Task: estimate the r2SCAN result for Mg3H (space group P6_3/m, no. 176).
Answer: volume 18.4 Å³/atom

Task: estimate the r2SCAN result for AlSiS3 (space group R-3, no. 148).
Answer: volume 20.1 Å³/atom

Task: estimate the r2SCAN result for Lu9Na5K4O18 (space group C2/m, no. 12).
Answer: volume 14.2 Å³/atom

Task: estimate the PBE result for Cd3AgTe4 (space group P-43m, no. 215).
Answer: volume 35.1 Å³/atom

Task: estimate the r2SCAN result for La3Mg3Ni2Zn (space group P-62m).
Answer: volume 23.1 Å³/atom

Task: estimate the r2SCAN result for Nb3Sn2S6 (space group P-62m, no. 189).
Answer: volume 21.1 Å³/atom

Task: estimate the r2SCAN result for AlBa2SbO6 (space group Fm-3m, no. 225).
Answer: volume 12.7 Å³/atom

Task: estimate the r2SCAN+U+rVV10 result for CrOF (space group Pmmn, no. 59).
Answer: volume 10.7 Å³/atom

Q: What does HSE06 give for BeZn2Te3 (space group Imm2, no. 44)?
A: The volume is 26.6 Å³/atom.

Q: What does r2SCAN give for AuAlO2 (space group R-3m)?
A: The volume is 11.1 Å³/atom.

Task: estimate the r2SCAN+rVV10 result for SnTl2F6 (space group P-3m1, no. 164).
Answer: volume 16.3 Å³/atom

Task: estimate the r2SCAN result for AlTlO2 (space group Pna2_1, no. 33).
Answer: volume 15.1 Å³/atom
In the lab, AlTlO2 (R-3m) shows a volume of 14.90 Å³/atom (diffraction).

Task: estimate the r2SCAN result for Cu2Sb-type MnAlGe (space group P4/nmm).
Answer: volume 14.8 Å³/atom
Experimentally, it has a volume of 15.15 Å³/atom (diffraction).

Task: estimate the r2SCAN+rVV10 result for MgSb2Se4 (space group Fd-3m).
Answer: volume 28.0 Å³/atom

Task: estimate the r2SCAN+D4 result for gamma-CuBr (space group F-43m).
Answer: volume 22.3 Å³/atom
As measured, it has a volume of 23.09 Å³/atom (diffraction).

Task: estimate the r2SCAN result for NiCuAl2 (space group Fm-3m).
Answer: volume 12.2 Å³/atom

Q: What does HSE06 give for InAlS3 (space group Cmc21)?
A: The volume is 24.3 Å³/atom.

Task: estimate the r2SCAN result for NiAsP (space group P2_13, no. 198).
Answer: volume 14.6 Å³/atom

Q: What does optB86b-vdW give for CuCdI3 (space group P-3m1)?
A: The volume is 32.0 Å³/atom.

Q: What does PBE give for Pb2EuAs2 (space group P-3m1, no. 164)?
A: The volume is 31.3 Å³/atom.

Task: estimate the HSE06+D3 result for InTlSe2 (space group I4/mcm, no. 140).
Answer: volume 26.6 Å³/atom
In experiments on it, the volume is 27.77 Å³/atom (diffraction).

Q: What does HSE06+D3 give for eitelite Na2MgC2O6?
A: The volume is 10.1 Å³/atom.
In the lab, it shows a volume of 10.54 Å³/atom (diffraction).

Q: What does r2SCAN give for MoO2-type TcO2 (treated as non-magnetic)?
A: The volume is 10.5 Å³/atom.

Q: What does r2SCAN+rVV10 give for Tl3PO4 (space group P6_3, no. 173)?
A: The volume is 18.6 Å³/atom.